DFT (r2SCAN) predicts that Tb3CrSe6 (Pnnm) has an effective DOS Nv (T = 300 K) of 7.3e+18 per cm³, an energy separation to the next valence band of the same spin of 0.00 eV and a depth of the opposite-spin valence-band top below the VBM of 0.04 eV.

DFT (r2SCAN) gives Ca2RhGe2 (P4/mbm) an imaginary part of the interband dielectric function at 3 eV of 8.6 and an imaginary part of the interband dielectric function at 5 eV of 7.3.

r2SCAN+rVV10 predicts that Cs2USe3 (C2/m) has a calculated electronic band gap of 0.82 eV.

DFT (r2SCAN) gives KMoO2(AsO4) (Pnma) an average volume per atom of 13.8 Å3/atom. In the lab, it shows a volume of 13.70 Å³/atom (293 K, diffraction).

r2SCAN+rVV10 predicts that C8H16N2O8S2 (P-1) has an n-type DOS effective mass of 6.3 m_e, a conduction-band effective DOS at 300 K of 4e+20 per cm³, an E_CB2 − E_CB1 of 0.59 eV, an effective mass of holes of 16 m_e, an effective hole mass for density of states calculations of 12 m_e and an effective DOS Nv (T = 300 K) of 1.1e+21 per cm³.

DFT (r2SCAN) gives Zr6CoS2 (Pnnm) a Bader volume averaged over Zr sites of 17.9 Å^3, a Bader volume averaged over Co sites of 21.3 Å^3 and a Bader volume averaged over S sites of 21.0 Å^3.

DFT (r2SCAN) gives ScHfZr2N4 (P2/m) (remark: metallic, and in good metals electrons carry most of the heat) a K/G of 1.48, a P-wave velocity VP of 7.71 km s⁻¹, a transverse sound velocity of 4.59 km s⁻¹, an average speed of sound of 5.08 km s⁻¹, a Debye temp. of 666 K and a minimum lattice thermal conductivity of 1.8 W m-1 K-1.

DFT (r2SCAN) predicts that CaIrGe3 (I4mm) has an imaginary part of the interband dielectric function at 3 eV of 15 and an imaginary part of the interband dielectric function at 5 eV of 8.4.

r2SCAN+rVV10 shifted to the HSE06 gap predicts that Sn2GeBr6 (P-3m1) has a n(0) of 2.34, an ε_inf of 5.50, a n(589 nm) of 2.50, a long-wavelength refractive-index anisotropy of 0.071, a birefringence at a wavelength of 589 nm of 0.077 and a direct absorption edge (α = 1 μm⁻¹) of 3.01 eV.

r2SCAN+rVV10 predicts that SnH6C2OSF2 (P-1) has an electron effective mass of 1.60 m_e.

DFT (r2SCAN) gives Fe2Co3 (C2/m) a reflectivity (450 nm) of 51 %, a reflectivity (550 nm) of 54 %, a reflectivity (633 nm) of 57 % and a reflectivity (650 nm) of 57 %.

r2SCAN+U gives Na3CoO3 (P-1) an electron effective mass of 3.80 m_e.

DFT (r2SCAN) predicts that LuPa2O6 (Immm) has a zz component of the Lu electric-field-gradient tensor in its principal axis system of 0.92 ×10²¹ V/m², a ηQ(Lu) of 1, a magnitude of CQ(Lu) of 77.5 MHz and a maximum lutetium nuclear quadrupole resonance (NQR) frequency of 14.8 MHz.

DFT (r2SCAN) predicts that Ca3Pd4Sb4 (Immm) has an unscreened plasma frequency of 3.32 eV, an RMS Fermi velocity of 4.96 ×10⁵ m/s, a ρ0λ product of 23.8 ×10⁻¹⁶ Ω m², a plasma frequency along the direction where it is lowest of 2.42 eV, a Drude plasma energy (maximum over directions) of 3.79 eV and a ρ × λ (best axis) of 18.7 ×10⁻¹⁶ Ω m².

DFT (r2SCAN) gives YNi5Ge3 (Pnma) an average volume per atom of 13.7 Å3/atom.

DFT (r2SCAN) predicts that Hf2ZrNiRh2Al3 (Amm2) has a density of states at the Fermi level of 0.49 per eV per atom.

DFT (r2SCAN) gives Ni2TaIn (Fm-3m) a second-order elastic constant C11 of 238 GPa, a second-order elastic constant C12 of 172 GPa and a second-order elastic constant C44 of 98.4 GPa.

DFT (r2SCAN) predicts that BaP (P-62m) has a r2SCAN band gap without spin-orbit coupling of 0.87 eV.

hybrid DFT (HSE06) gives FrRbAg2Te2 (P-3m1) a calculated electronic band gap of 1.30 eV.

DFT (r2SCAN) gives Fe5Si3 (Im-3m) an enthalpy of formation of -0.20 eV/atom. When Fe5Si3 (P63/mcm) is measured, the formation enthalpy is -245 kJ/mol (298 K).

DFT (r2SCAN) predicts that La3Ag2Au (P4/mmm) has a N_5d(EF) of La in states/(eV·La atom) of 1.01, a N_4f(EF) of La in states/(eV·La atom) of 0.12, a N_4d(EF) of Ag in states/(eV·Ag atom) of 0.066 and a N_5d(EF) of Au in states/(eV·Au atom) of 0.086.

DFT (r2SCAN) predicts that MgZn6Ga2 (Immm) has a real part of the dielectric function at 633 nm of -41 and an Im(ε) at 633 nm of 25.

DFT (r2SCAN) predicts that KIrCl2F4 (P42/mcm) has a mean net atomic charge of K from Bader analysis of 0.91 e, a mean net atomic charge of Ir from Bader analysis of 2.17 e, a mean net atomic charge of Cl from Bader analysis of -0.38 e and a mean net atomic charge of F from Bader analysis of -0.58 e.

r2SCAN+U predicts that Mn3CrSn2(PO4)6 (P1) has a shear modulus of 38.9 GPa, a Young's modulus (Y) of 107 GPa, a Poisson's ratio of 0.37, a crystal density of 3.83 g/cm³, a bulk modulus of 137 GPa and a universal elastic anisotropy index of 0.90.

DFT (r2SCAN) predicts that Zr3Ga (Pm-3m) has a L* of 80, a colour parameter a* of -1, a CIE 1976 b* coordinate of -2 and a C* (CIELAB color) of 2.

DFT (r2SCAN) gives Ca2Cu5Ga4 (Fmmm) an unscreened plasma frequency of 4.19 eV, an RMS Fermi velocity of 5.68 ×10⁵ m/s, a ρ0λ product of 17.2 ×10⁻¹⁶ Ω m², a plasma frequency along the direction where it is lowest of 4.07 eV, a Drude plasma energy (maximum over directions) of 4.36 eV and a ρ × λ (best axis) of 15.2 ×10⁻¹⁶ Ω m².

DFT (r2SCAN) gives olivine-type Mg2SiSe4 a Bader volume averaged over Mg sites of 6.2 Å^3, a Bader volume averaged over Si sites of 8.5 Å^3 and a Bader volume averaged over Se sites of 35.8 Å^3.

DFT (r2SCAN) predicts that Ba2Ir2Sn2B (C2/m) has an average volume per atom of 26.2 Å3/atom.

r2SCAN+U predicts that Sr5La3Mn4W4O24 (P1) has an effective DOS Nv (T = 300 K) of 3.9e+20 per cm³, an energy separation to the next valence band of the same spin of 0.03 eV and a depth of the opposite-spin valence-band top below the VBM of 0.44 eV.

DFT (r2SCAN) gives CuScSnTe2Se (Cmcm) an enthalpy of formation of -0.76 eV/atom.

DFT (r2SCAN) predicts that LaMgAg4In2 (R-3m) has an energy width ΔE of the hyperbolic window of 0.00 eV and an average interband ε₂ between 800 and 2500 nm of 40.

r2SCAN+rVV10 gives KAuCl2 (R-3m) a magnitude of CQ(Cl) of 35.9 MHz and a maximum chlorine nuclear quadrupole resonance (NQR) frequency of 17.9 MHz.